{"compound": "GaTb4SbS9", "space_group": "Aea2, #41", "method": "r2SCAN", "remark": "4f levels left out", "calculated E_g^dir [eV]": 2.66, "lab value": "band gap 2.44 eV (orthorhombic)"}
{"compound": "antifluorite magnesium silicide", "method": "r2SCANh", "lattice parameter a [angstrom]": 6.330, "lab value": "a = 6.351 Å"}
{"compound": "AlTa4C3 MAX phase", "method": "r2SCAN0", "lattice parameter a [angstrom]": 3.074, "unit-cell parameter c [angstrom]": 24.526, "lab value": "a = 3.09, c = 23.71 Å (β, 413 MAX phase)"}
{"compound": "B2 NiAl", "space_group": "Pm-3m", "method": "revPBE+D3", "C33 [GPa]": 238, "C44 [GPa]": 145, "C66 [GPa]": 145, "lab value": "C44 116.8 GPa (single crystal)"}
{"compound": "Pd3P2S8", "space_group": "P-3m1", "method": "PBE", "lattice parameter a [angstrom]": 7.255, "unit-cell parameter c [angstrom]": 7.619, "lab value": "a = 6.836, c = 7.239 Å (trigonal, single crystal)"}
{"compound": "Ni3Nb", "space_group": "Pmmn, #59", "method": "PBE+D3", "lattice parameter a [angstrom]": 4.205, "unit-cell parameter b [angstrom]": 5.060, "unit-cell parameter c [angstrom]": 4.504, "lab value": "a = 4.25, b = 5.11, c = 4.54 Å (diffraction, on the paper's own axes)"}
{"compound": "cesium bismuth telluride (CsBi4Te6)", "space_group": "C2/m, #12", "method": "B3LYP", "remark": "it relaxed far from the starting structure", "cell volume per atom [Å³ per atom]": 42.0, "lab value": "volume 36.49 Å³/atom (293 K, diffraction)"}
{"compound": "hcp Co", "space_group": "P63/mmc", "method": "r2SCAN, at 300 K with vibrations", "cell volume per atom [Å³ per atom]": 10.8, "lab value": "volume 11.07 Å³/atom (diffraction)"}